{"compound": "TiVCSn", "space_group": "P3m1", "method": "PET-OMat-S (machine-learned potential)", "V/N [Å^3/atom]": 17.4}
{"compound": "NiAs-type nickel monotelluride", "space_group": "No. 194", "method": "DFT-PBEsol", "V/N [Å^3/atom]": 17.7, "experiment": "volume = 18.45 Å³/atom (diffraction)"}
{"compound": "L10 NiCu", "system": "+4.5% biaxial strain in the (100) plane", "method": "DFT (LDA)", "V/N [Å^3/atom]": 11.1}
{"compound": "trigonal AuCuSn2 intermetallic", "space_group": "No. 164", "system": "+3% biaxial strain in the (0001) plane", "method": "PW91", "V/N [Å^3/atom]": 22.5}
{"compound": "orthorhombic zinc tin oxide ZnSnO2", "space_group": "No. 74", "method": "optB88-vdW", "V/N [Å^3/atom]": 17.2}
{"compound": "hexagonal Ga2SeS", "space_group": "No. 187", "method": "PBE+D3(BJ)", "V/N [Å^3/atom]": 23.0}
{"compound": "monoclinic strontium zirconium carbide SrZrC4", "space_group": "No. 12", "method": "PET-OMat-S (machine-learned potential)", "V/N [Å^3/atom]": 14.2}
{"compound": "tetragonal BaZnAsF", "space_group": "No. 129", "method": "DFT-PBE", "V/N [Å^3/atom]": 21.9}
{"compound": "orthorhombic ZrNbSiGe", "space_group": "No. 25", "method": "DFT (LDA)", "V/N [Å^3/atom]": 16.8}
{"compound": "tellurium-I", "system": "+1% uniaxial strain along [1-100]", "method": "DFT (LDA)", "V/N [Å^3/atom]": 31.5, "experiment": "unstrained Te (P3221): volume = 33.77 Å³/atom (diffraction)"}
{"compound": "trigonal CdHgSeTe", "space_group": "No. 156", "system": "-2% biaxial strain in the (0001) plane", "method": "PBE+D3(BJ)", "V/N [Å^3/atom]": 31.7}
{"compound": "orthorhombic Cu6ZnBi intermetallic", "space_group": "No. 25", "method": "DFT-r2SCAN", "V/N [Å^3/atom]": 13.9}
{"compound": "NiZnInSb", "space_group": "P3m1", "method": "SevenNet-l3i5 (machine-learned potential)", "V/N [Å^3/atom]": 19.9}
{"compound": "rhombohedral lanthanum scandium aluminum oxide LaScAl2O6", "space_group": "No. 155", "method": "DFT-PBE", "V/N [Å^3/atom]": 10.6}
{"compound": "tetragonal indium lithium sulfide InLiS", "space_group": "No. 123", "method": "AM05", "V/N [Å^3/atom]": 22.0}
{"compound": "InGaSe2", "space_group": "P63mc", "system": "-1% biaxial strain in the (0001) plane", "method": "PET-OMat-S+D3(BJ) (machine-learned potential)", "V/N [Å^3/atom]": 26.6}